Calculated properties

formula	space group	system	lab value	functional	remark	result
rhombohedral Hf3NbN4	R-3m, rhombohedral	-	-	r2SCAN, from the Fermi surface	-	mean plasma frequency 7.52 eV
Cu6Zn2Ge	P-1	-	-	r2SCAN	-	product of λ and the phonons' mean square energy 84.5 meV²; logarithmic mean energy of the phonons that couple in r2SCAN 13.4 meV
tetragonal CuIn3P2Te2	P-4m2, tetragonal	-	-	r2SCANh	-	theoretical band gap 0.82 eV
monoclinic Y6Ir2O	P21/c, monoclinic	-	-	r2SCAN	the magnetic order is undecided	magnetic moment 0.04 μB per atom
tetragonal Rb2NaMnF6	I4/mmm, tetragonal	-	-	r2SCAN+U	-	formation energy -3.02 eV per atom
monoclinic BaFeTeO6	C2, monoclinic	-	-	r2SCAN	-	largest atomic moment 3.12 μB; magnetisation 0.00 T; lead of parallel spins over the best other order -2 meV per magnetic atom
rhombohedral NdCr3(BO3)4	R32, rhombohedral	-	-	r2SCAN+U	-	density 4.49 g/cm³; energy above competing phases 6 meV/atom
orthorhombic Hf3GeN	Cmcm, orthorhombic	-	-	isotropic Eliashberg theory in r2SCAN	-	superconducting temperature by isotropic Eliashberg theory 0.4 K
monoclinic Nd2Si2O7	C2/m, monoclinic	-	Nd2Si2O7 (P212121): volume = 13.84 Å³/atom (diffraction)	r2SCAN	-	volume 14.2 Å³ per atom
InGaTe3	Cc	(11-1) surface	-	PBEsol	perhaps lowered by a distortion	surface energy 0.37 J/m²
orthorhombic CaIn2O4	Pnma, orthorhombic	-	band gap = 3.2 eV (powder, approximate, RuO2-loaded photocatalyst)	r2SCANh	-	theoretical least direct gap 3.50 eV; density 6.35 g/cm³; energy above competing phases -23 meV/atom
trigonal SrMnTeO6	P312, trigonal	-	-	r2SCAN	-	magnetic moment 0.00 μB per atom
beta-VTeO4	P21/c	-	-	r2SCAN+U	the magnetic order is undecided	largest atomic moment 0.70 μB; magnetisation 0.14 T; lead of parallel spins over the best other order 0.0 meV per magnetic atom
monoclinic Ge3AsP2	C2/m, monoclinic	-	-	r2SCAN+rVV10	-	density 4.41 g/cm³; energy above competing phases 1 meV/atom; cohesive energy 3.75 eV/atom
popovite (Cu5O2(AsO4)2)	-	-	-	r2SCAN+U	-	theoretical Kane energy of the transition across the least direct gap 0.04 eV; theoretical height of the onset of absorption above the band gap 0.24 eV; birefringence at 589 nm 0.403; refractive index at 589 nm 2.35
orthorhombic BaMgTe2	Pnma, orthorhombic	-	-	r2SCAN+rVV10	-	formation energy -1.55 eV per atom
orthorhombic Ca2ZnO3	Cmc21, orthorhombic	-	-	DD-RSH-CAM with spin-orbit coupling	-	theoretical band gap 5.79 eV
BaZr4Te8	P-3m1	-	-	r2SCAN+rVV10	-	magnetic moment 0.00 μB per atom
cubic Tl3GaF6	Fm-3m, cubic	-	-	BSE on r2SCAN	-	linear dichroism of the F K edge 0.00 Mb; depth of the F K edge's first peak under the conduction band by the Bethe-Salpeter equation 0.7 eV
hexagonal KNbSe2	P63/mmc, hexagonal	-	-	strained cells' stresses (r2SCAN+rVV10)	-	longitudinal modulus, as AMSET was given it 124 GPa
SnGe2O6	P42/mnm	-	-	r2SCAN+rVV10	-	magnetic moment 0.00 μB per atom
tetragonal Ca2ZrO4	P4122, tetragonal	-	-	r2SCANh	-	electronic permittivity 3.37; lowest optical vibration at Γ 95 cm⁻¹; highest vibration at Γ, with the longitudinal shift 675 cm⁻¹
cubic HfMoZn4	F-43m, cubic	(311) slab	-	r2SCAN	-	surface energy 1.97 J/m²
rhombohedral Sr3(BO3)2	R-3c, rhombohedral	-	-	r2SCAN	without LO-TO splitting	highest zone-center phonon 1241 cm⁻¹